DFT results

SmTlSe₂ (samarium thallium selenide) (R-3m)
functional: LDA (VWN)
density of states N(E) averaged over approximately EF ± 0.2 eV: 3.152 states/eV per atom
average Fermi velocity: 0.559 10⁵ m/s
spin polarization P close to the Fermi level: 95.80 %
largest on-site spin moment: 5.373 μ_B

Sc2InAl2N5 (R-3m), at 12 GPa
functional: TASK
computed energy band gap: 1.64 eV

KLi2SbS4 (I-42m)
functional: r2SCAN
directionally averaged hole effective mass (harmonic mean): 5.067 m0
maximum zone-centre vibrational frequency of the computational cell: 382.9 cm-1

B₄P₃N (Imm2), +3% biaxial strain in the (010) plane
functional: DD-RSH-CAM
computed smallest valence-to-conduction band gap at the same k-point: 1.269 eV

Sc₃Se₂S (Immm), +2% uniaxial strain along [001]
functional: HSE06
density of states N(E) averaged over approximately EF ± 0.2 eV: 0.412 states/eV per atom
E_strain: 2.303 meV/atom
uniaxial normal stress (compression negative): 1.886 GPa

delafossite AgAlO2 (R-3m)
functional: evGW0@PBEsol
computed energy band gap: 2.68 eV
experiment: optical gap 3.6 eV (powder, diffuse reflectance)

ordered Ge₁.₅Si₁.₅C (R3m)
functional: PBEsol
computed energy band gap: 0.00 eV

Mn-Au-Ga compound MnAu₂Ga (Fm-3m)
functional: HISS
incompressibility: 110 GPa

Au3N (Pm-3m)
functional: MACE-MPA-0 (machine-learned potential)
mean atomic volume: 20.2 Å^3/atom

KSr₂AsO (P4/mmm)
functional: HSE12s
computed smallest valence-to-conduction band gap at the same k-point: 1.272 eV
directionally averaged hole effective mass (harmonic mean): 0.353 m0

barium diazide (BaN₆) (Fddd)
functional: PBEsol+D3
E_f: -0.49 eV/atom
experiment: BaN6 (monoclinic, P21/m): formation enthalpy -22.3 kJ/mol, or -0.033 eV/atom (298 K)

InGaPSb (P3m1)
functional: WC
mean atomic volume: 26.9 Å^3/atom

MoPt2-type VPt2 (Immm), -2.25% biaxial strain in the (010) plane
functional: SG4
mean atomic volume: 13.9 Å^3/atom
experiment: unstrained VPt2 (Immm): volume 14.39 Å³/atom (diffraction)

BeZn₃Te₄ (beryllium zinc telluride) (P-4m2), -2.4% biaxial strain in the (100) plane
functional: HSE06
computed energy band gap: 2.38 eV

HgCd₃SeTe₃ (P3m1)
functional: r2SCAN+rVV10
computed smallest valence-to-conduction band gap at the same k-point: 0.284 eV

ordered Sn₀.₁₂₅Si₀.₈₇₅ (P3m1), -0.8% uniaxial strain along [1-100]
functional: r2SCAN
a: 3.902 Å
unit-cell parameter c: 13.05 Å
D_calc: 3.027 g cm⁻³
average distance from each atom to its closest neighbor: 2.384 Å
shortest Si nearest-neighbour distance: 2.349 Å
longest Si bond length in the first coordination shell: 2.595 Å

ordered In₀.₈Al₀.₂N (R3m), -3% uniaxial strain along [1-100]
functional: PET-OMat-S (machine-learned potential)
mean atomic volume: 14.8 Å^3/atom

LuIrSi₃ (lutetium iridium silicide) (I4mm)
functional: PET-OMat-S (machine-learned potential)
frequency of the lowest Γ-point optical mode (negative values denote imaginary frequencies): 82.18 cm-1

Ca₄HgO₅ (calcium mercury oxide) (I4/m)
functional: HSE06
mean atomic volume: 13.9 Å^3/atom

Ba-Ag-In-Sn compound BaAg₂InSn (I-4m2)
functional: HSE06
E_f: -0.32 eV/atom

Ti-Ir-Bi compound Ti₆IrBi (Pm-3), +1.5% biaxial strain in the (001) plane
functional: HISS
E_strain: 7.276 meV/atom
⟨σ∥⟩ (tension positive): 4.448 GPa

monoclinic Cu₂SiS₃
functional: B3LYP
computed energy band gap: 2.82 eV
experiment: band gap 2.56 eV (powder)

Mg₂NaAlTe₄ (magnesium sodium aluminum telluride) (I-42m)
functional: r2SCAN+D3(BJ)
computed smallest valence-to-conduction band gap at the same k-point: 2.882 eV

Cu₂CdSiS₂Te₂ (C2), +2% uniaxial strain along [001]
functional: r2SCAN+D3(BJ)-ATM
mean atomic volume: 23.0 Å^3/atom

Sc4Cu4O4SSe3 (P4mm)
functional: PBEsol
remark: without LO-TO splitting
highest phonon wavenumber at q = 0 (without LO–TO splitting): 636 cm-1

Ga3PAsBi (Imm2)
functional: PBEsol
incompressibility: 61 GPa

scandium oxide chloride (ScOCl) (Pmmn)
functional: rev-vdW-DF2
frequency of the lowest Γ-point optical mode (negative values denote imaginary frequencies): 77.72 cm-1
average κL at 300 K: 9.275 W m-1 K-1
mean κ_lat of the monoisotopic crystal at T = 300 K: 9.388 W m-1 K-1

TaW2Nb (Immm)
functional: HSEsol
density of states N(E) averaged over approximately EF ± 0.4 eV: 0.625 states/eV per atom

Mg-V-Rh compound MgV₂Rh₃ (P4/mmm)
functional: PBEsol
elastic tensor component C13: 144.8 GPa
elastic tensor component C33: 238.4 GPa
elastic tensor component C44: 100.5 GPa
largest on-site spin moment: 0.096 μ_B
ħω_p (directional average): 5.026 eV
basal-plane Drude plasma energy ħω_p: 5.394 eV

Cd₆Te₅Se (P31m)
functional: LDA
computed energy band gap: 0.35 eV

caesium nitrite (CsNO₂) (Imm2)
functional: GAM
mean atomic volume: 25.9 Å^3/atom

Fe₄HfSi₃ (iron hafnium silicide) (P4/mmm), -3% biaxial strain in the (001) plane
functional: MACE-MPA-0 (machine-learned potential)
E_strain: 24.76 meV/atom
⟨σ∥⟩ (tension positive): -10.92 GPa